Q: What does LDA give for B20 MnSi (space group P213)?
A: The total magnetic moment per atom is 0.4 μB/atom.
In the lab, it shows a saturation moment per atom of 0.2 μB (cubic B20, single crystal, SQUID magnetometry).

Task: estimate the PBEsol result for Fe5Co4Ni (space group Cmmm) (+0.8% biaxial strain in the (001) plane).
Answer: calculated energy gap 0.0 eV

Q: What does PBEsol give for Ta3Ga (space group Pm-3n)?
A: The volume per atom is 17 Å3/atom.

Task: estimate the rev-vdW-DF2 result for CaInNH2 (space group P-6m2).
Answer: cell length a 3.540 angstrom, cell length c 9.292 angstrom, crystal density 2.815 g/cm3 and average nearest-neighbor distance ⟨dNN⟩ 2.202 angstrom

Task: estimate the PBE result for FeCo9 (space group Amm2).
Answer: volume per atom 11 Å3/atom

Q: What does PET-OMAD-S (machine-learned potential) give for Al3PAs2 (space group Imm2) (+1% uniaxial strain along [010])?
A: The volume per atom is 22 Å3/atom.

Task: estimate the MACE-MPA-0 (machine-learned potential) result for HfZr3S8 (space group I-42m).
Answer: volume per atom 21 Å3/atom

Q: What does HSE06@PBE give for AlOCl (space group Pmmn)?
A: The calculated energy gap is 7.3 eV.

Task: estimate the PBE result for Ge3SSe2 (space group I4/mmm).
Answer: elastic stiffness constant C44 19.15 GPa, ν (Hill average) 0.238, longitudinal acoustic velocity (polycrystalline average) 4.620 km s⁻¹, S-wave velocity of the polycrystalline material 2.709 km s⁻¹ and θD from the mean sound velocity 319.0 K

Task: estimate the r²SCAN result for ReO3-type MoO3 (space group Pm-3m) (cell parameters taken from ReO3).
Answer: lowest q = 0 optical phonon frequency ν_opt (minus sign if imaginary) -429.7 cm-1

Task: estimate the WC result for ordered Pt2Ge0.5Si0.5 (space group P-6).
Answer: DOS near EF (about ±0.4 eV) 0.199 states/eV per atom

Q: What does rSCAN give for PdTeSe (space group P3m1) (+3% equibiaxial strain in (0001), other strain components zero)?
A: The DOS near EF (about ±0.2 eV) is 0.420 states/eV per atom.

Q: What does PBE+D3 give for B2 LaAg (remark: without LO-TO splitting)?
A: The highest phonon wavenumber at q = 0 (without LO–TO splitting) is 93 cm-1.

Task: estimate the HSE06 result for SiC (space group P-6m2) (uniaxial strain ∥ [1-100]: -2%).
Answer: calculated energy gap 2.6 eV
Experiment gives unstrained SiC (4H, P63mc) a band gap of 3.26 eV (300 K).

Q: What does vdW-DF-cx give for InAgB2C2 (space group P-3m1) (cell parameters taken from LiAgB2C2)?
A: The DOS near EF (about ±0.2 eV) is 0.222 states/eV per atom.

Q: What does PBE give for InBSBr4 (space group F-43m)?
A: The calculated energy gap is 0.0 eV.

Q: What does PBEsol give for Pr2CN2O2 (space group P-3m1) (+1.5% uniaxial strain along [11-20])?
A: The calculated energy gap is 0.0 eV.

Task: estimate the PBE result for CdSe (space group P6_3mc).
Answer: calculated minimum direct energy gap 0.501 eV
As measured, CdSe (α, P63mc) has a band gap of 1.74 eV (298 K).

Q: What does HSE06@PBE give for Hf2GeSiO8 (space group Cmm2) (+1.8% [001]/[100] shear strain)?
A: The calculated minimum direct energy gap is 4.689 eV.

Task: estimate the rev-vdW-DF2 result for NbSnS4 (space group P-3m1) (cell parameters taken from TiSnS4).
Answer: DOS near EF (about ±0.2 eV) 0.393 states/eV per atom

Task: estimate the HSE06@PBE result for Al2GaAs3 (space group I-4m2) (+3% equibiaxial strain in (110), other strain components zero).
Answer: calculated minimum direct energy gap 1.712 eV

Task: estimate the PW91 result for Fe4C (space group Pm-3m) (on the lattice of Fe4N).
Answer: total magnetic moment per atom 1.5 μB/atom

Task: estimate the PBE+D3(BJ) result for Li3In (space group Fm-3m) (cell parameters taken from Li3Hg).
Answer: lowest q = 0 optical phonon frequency ν_opt (minus sign if imaginary) 237.7 cm-1

Q: What does PBEsol give for FeCoO2 (space group P2/m)?
A: The maximum site-projected spin moment is 3.433 μB.

Q: What does PET-OMat-S+D3(BJ) (machine-learned potential) give for tetragonal ZrO2?
A: The volume per atom is 11 Å3/atom.
Measurements on it find a volume of 11.13 Å³/atom (diffraction).

Q: What does PBEsol give for Mn4InAlC2 (space group P-6m2)?
A: The E_f is -0.1 eV/atom.

Task: estimate the PET-OMat-S (machine-learned potential) result for NaS (space group P6_3/mmc) (at 6 GPa).
Answer: volume per atom 19 Å3/atom
Measurements on NaS (R-3m) at ambient pressure find a volume of 26.23 Å³/atom (diffraction).

Task: estimate the r²SCAN result for In4Ga2P3As3 (space group Cm).
Answer: hole eff. mass (directional harmonic avg.) 0.119 m0

Q: What does MACE-MPA-0 (machine-learned potential) give for GaAlAsBi (space group I2_12_12_1) ((001) biaxial strain, ε = +2%)?
A: The volume per atom is 29 Å3/atom.

Task: estimate the LDA result for SnSi2CGe2 (space group Imm2) (remark: doubtful: the k-mesh, or the interpolation on it, may be too coarse).
Answer: DOS near EF (about ±0.2 eV) 0.229 states/eV per atom

Task: estimate the LDA result for an atomically thin sheet of InS (cell parameters taken from InSe).
Answer: lowest q = 0 optical phonon frequency ν_opt (minus sign if imaginary) 43.47 cm-1

Task: estimate the optB88-vdW result for WMoSe2Te2 (space group P3m1).
Answer: calculated energy gap 0.6 eV